First-principles data

elpasolite cesium silver antimony chloride by GGA-PBE → lattice constant a 10.84 Å, density 3.688 g/cm³, mean distance to the nearest neighbour 2.916 Å [experimental value: a = 10.713 Å (powder X-ray diffraction)]